[HSE06] WTa2 (0001) surface (space group #164), film thickness 8.5 Å: calculated VBM–CBM gap = 0.0 eV
[rMS-RPBEl] MoTa3, slab cut parallel to the (001) plane, roughly 11 Å in thickness, a {332} face of the cubic parent, outermost tantalum substituted with tungsten: calculated VBM–CBM gap = 0.0 eV
[HSE06] ScNbPt2Sn2 (space group Pmn21): calculated VBM–CBM gap = 0.9 eV
[PBEsol] Ga4InP2Sb3 (space group #160): calculated VBM–CBM gap = 0.0 eV
[HSE12s] CuRh4 (10-11) surface (space group #166), film thickness 4.6 Å: calculated VBM–CBM gap = 0.0 eV
[HSE06] TaGaSrO5 (space group #15): calculated VBM–CBM gap = 5.3 eV
[r2SCAN] Ag8Pt (space group #139): calculated VBM–CBM gap = 0.0 eV
[HSE06] Ni2Si, (100) film, about 8 Å thick, with Pt for the outermost Ni: calculated VBM–CBM gap = 0.0 eV
[HSE06] SnAgSb (110) surface (space group #216), film thickness 7.1 Å: calculated VBM–CBM gap = 0.2 eV
[HISS] Sr2CeIrO6 (space group P21/c), (010) surface, 5.8 Å film: calculated VBM–CBM gap = 2.5 eV; vs observed: bulk Sr2CeIrO6 (P21/c): band gap 0.3 eV (activation fit to high-temperature resistivity)
[sX-LDA] In2BP3 (space group #119): calculated VBM–CBM gap = 0.6 eV
[HISS+SOC] SnIn2Rh2 (10-10) surface (space group #164), film thickness 11.5 Å: calculated VBM–CBM gap = 0.0 eV
[HSEsol] PtZrSe2Te2 (space group #8): calculated VBM–CBM gap = 0.0 eV
[HSE06] PdSiSe3 (space group #12): calculated VBM–CBM gap = 1.9 eV
[r2SCAN] Cu3TlS2 (110) surface (space group #12), film thickness 10.9 Å: calculated VBM–CBM gap = 0.8 eV
[HSE06] MoTi2CrN4 (11-20) surface (space group #156), film thickness 4.2 Å: calculated VBM–CBM gap = 0.0 eV